Calculated properties

1. hexagonal Gd$_{2}$O$_{3}$ (P$\bar{3}$m1), +3.38% shear strain between [1-100] and [0001]: DFT-HSE06 (remark: without LO-TO splitting) top optical phonon 484 cm-1; vs experiment: unstrained Gd2O3 (Ia-3): highest zone-centre phonon 569 cm⁻¹ (powder, Raman)
2. SnSSe (I212121): DFT (LDA) calculated band gap 1.40 eV; vs experiment: SnSSe (alloy, P-3m1): band gap 1.59 eV (nanostructure, diffuse reflectance)
3. Y2HfN3 (C2/m): r2SCAN+SOC density of states within about 0.4 eV of the Fermi level 0.177 states/eV per atom
4. Li2MgBr4 (Cmmm), +2.25% shear strain between [100] and [001]: MACE-MPA-0 (machine-learned potential) (remark: without LO-TO splitting) top optical phonon 329 cm-1
5. hexagonal KPbSb (P6$_{3}$mc): DFT (LDA) shear modulus (Hill average) 13.82 GPa, Young's modulus (Hill average) 34.72 GPa, elastic constant C11 47.26 GPa, elastic constant C12 17.44 GPa, elastic constant C13 15.56 GPa
6. rhombohedral BAl$_{3}$Sb$_{4}$ (R3m), at 1 GPa: DFT-HSE06 volume 26.1 Å³/atom
7. trigonal Ba$_{2}$TeCl$_{2}$ (P$\bar{3}$m1): WC elastic constant C33 45.14 GPa, elastic constant C44 19.26 GPa, Poisson's ratio (Hill average) 0.309, longitudinal speed of sound in a polycrystal 3.436 km/s, transverse speed of sound in a polycrystal 1.806 km/s, elastic Debye temperature 182.3 K
8. hexagonal CsAcTe$_{2}$ (P6$_{3}$/mmc): DFT-r2SCAN calculated band gap 2.30 eV
9. trigonal Hg$_{2}$Zn$_{4}$S$_{3}$Te$_{3}$ (P3m1): DFT-r2SCAN (remark: without LO-TO splitting) top optical phonon 321 cm-1
10. monoclinic LiBeN (P2$_{1}$/c): PET-OMat-S (machine-learned potential) volume 8.5 Å³/atom; vs experiment: volume 8.58 Å³/atom (diffraction)
11. RbSnTe2F (P21/m): DFT-PBEsol shear modulus (Hill average) 12.12 GPa, Young's modulus (Hill average) 30.37 GPa, Poisson's ratio (Hill average) 0.253, longitudinal speed of sound in a polycrystal 2.635 km/s, transverse speed of sound in a polycrystal 1.516 km/s, elastic Debye temperature 161.1 K
12. Ge4Se2STe (Cmmm): DFT-PBEsol energy of formation -0.20 eV/atom
13. rhombohedral ordered In$_{0.4}$Al$_{0.6}$N (R3m), +1% biaxial strain in the (0001) plane: DFT-HSE06 calculated smallest direct gap 2.134 eV
14. tetragonal AgHg$_{2}$BSe$_{4}$ (I$\bar{4}$): DFT-r2SCAN lattice constant a 5.808 Å, lattice constant c 11.45 Å, density 7.186 g/cm³, mean distance to the nearest neighbour 2.303 Å
15. tetragonal GaAl$_{2}$P$_{3}$ (I$\bar{4}$m2), +2.4% uniaxial strain along [001], other dimensions held: PBEsol+SOC calculated smallest direct gap 1.778 eV
16. MAX-phase Ti$_{2}$AlN, +1% uniaxial strain along [1-100]: DFT-PBEsol lowest optical phonon at the zone centre (negative if imaginary) 105.7 cm⁻¹
17. InGeSbS (P3m1): rev-vdW-DF2 energy of formation -0.24 eV/atom
18. tetragonal Fe$_{2}$B, at 16 GPa: r2SCAN+rVV10 net moment 1.48 μB/atom; vs experiment: Fe2B (I4/mcm) at ambient pressure: saturation moment per atom 1.27 μB (extrapolated to 0 K)
19. orthorhombic HgZn$_{3}$SeTe$_{3}$ (Pmm2): WC (remark: doubtful: it includes the strain energy of another functional's geometry) energy of formation -0.36 eV/atom
20. tetragonal ordered Mg$_{0.2}$Zn$_{0.8}$Te (I$\bar{4}$): DFT-PBEsol lowest optical phonon at the zone centre (negative if imaginary) 57.84 cm⁻¹, mean electronic relative permittivity 8.225, long-wavelength refractive index (mean over directions) 2.868, birefringence (extraordinary less ordinary index) -0.002
21. Ca2S3O3 (C2): DFT (LDA) energy of formation -1.68 eV/atom
22. B19 VPt: DFT-r2SCAN bulk modulus 261 GPa
23. tetragonal Ti$_{2}$MoSb (P4/mmm): DFT (LDA) energy of formation -0.37 eV/atom
24. tetragonal Cd$_{3}$Zn$_{2}$SeTe$_{4}$ (I$\bar{4}$m2): DFT (LDA) (remark: without LO-TO splitting) top optical phonon 214 cm-1
25. monoclinic K$_{2}$AcSbS$_{4}$ (P2/m): PET-OMat-S (machine-learned potential) (remark: without LO-TO splitting) top optical phonon 253 cm-1
26. NiAs-type NbS (P6$_{3}$/mmc), +1% uniaxial strain along [1-100]: HISS lowest optical phonon at the zone centre (negative if imaginary) 158.4 cm⁻¹
27. TaPd2Ni (P4/mmm), -3.6% biaxial strain in the (001) plane, other dimensions held: vdW-DF2 net moment 0.13 μB/atom
28. HfCd (P4/nmm): AM05 volume 20.7 Å³/atom
29. monoclinic CsRb$_{2}$Ir$_{3}$S$_{6}$ (Cm), +2% biaxial strain in the (001) plane: MS-B86bl calculated band gap 1.44 eV
30. hexagonal InP (P6$_{3}$/mmc), at 2 GPa: DFT-PBEsol calculated band gap 0.00 eV; vs experiment: InP (phase not stated) at ambient pressure: band gap 1.42 eV (0 K value of Varshni fit)
31. tetragonal Sr$_{3}$STe$_{2}$ (I4/mmm): DFT-r2SCAN energy of formation -2.12 eV/atom
32. monoclinic Sr$_{2}$ZnCd$_{3}$Sn$_{2}$Si$_{2}$ (C2), on the lattice of Sr2ZnCd3Ge2Si2: DFT-r2SCAN density of states within about 0.2 eV of the Fermi level 0.181 states/eV per atom